{"compound": "hexagonal lead sulfide", "space_group": "P63/mmc, No. 194", "method": "PBEsol", "calculated minimum direct band gap [eV]": 1.338, "observed": "PbS (rocksalt, Fm-3m): smallest direct gap = 0.41 eV (300 K)"}
{"compound": "tetragonal K2BrI", "space_group": "P4/mmm, No. 123", "method": "GW (G0W0@LDA)", "calculated minimum direct band gap [eV]": 6.232}
{"compound": "4H-SiC", "space_group": "P63mc", "system": "-1% biaxial strain in the (11-20) plane", "method": "PBEsol", "lattice strain Δd/d0 of the (11-20) planes [%]": 0.370}
{"compound": "tetragonal MnCaSi", "space_group": "P4/nmm, No. 129", "method": "r²SCAN", "N(E) within ~0.2 eV of EF [states/eV per atom]": 0.664, "spin polarization near the Fermi level [%]": -44.23, "maximum local spin moment [μ_B]": 2.618, "observed": "ordered moment = 3.3 μB (for Mn, roughly, by neutron diffraction)"}